{"compound": "anatase titanium dioxide", "system": "at 7.5 GPa", "experimental value": "TiO2 (I41/amd) at ambient pressure: volume 11.35 Å³/atom (298 K, diffraction)", "method": "PBEsol", "V/N [Å3/atom]": 11}
{"compound": "tetragonal BaNi2As2", "space_group": "I4/mmm", "method": "r2SCAN", "V/N [Å3/atom]": 20}
{"compound": "ordered Mg0.5Zn0.5Se", "space_group": "P3m1", "method": "LDA", "V/N [Å3/atom]": 24}
{"compound": "2H-copper gallium oxide", "space_group": "P63/mmc", "experimental value": "CuGaO2 (R-3m): volume 11.32 Å³/atom (diffraction)", "method": "PBEsol", "V/N [Å3/atom]": 11}
{"compound": "beta-cristobalite SiO2", "space_group": "I-42d", "experimental value": "SiO2 (P3221): volume 12.57 Å³/atom (diffraction)", "method": "RPBE", "V/N [Å3/atom]": 15}
{"compound": "rock-salt strontium oxide", "system": "at 3 GPa", "experimental value": "SrO (Fm-3m) at ambient pressure: volume 17.18 Å³/atom (diffraction)", "method": "PBEsol", "V/N [Å3/atom]": 16}
{"compound": "potassium tantalate", "space_group": "Pm-3m", "system": "-1.2% biaxial strain in the (001) plane", "experimental value": "unstrained KTaO3 (Pm-3m): volume 12.69 Å³/atom (298 K, diffraction)", "method": "PBE", "V/N [Å3/atom]": 13}
{"compound": "hexagonal rhenium diboride", "system": "at 16 GPa", "experimental value": "ReB2 (P63/mmc) at ambient pressure: volume 9.08 Å³/atom (diffraction)", "method": "PBE", "V/N [Å3/atom]": 9}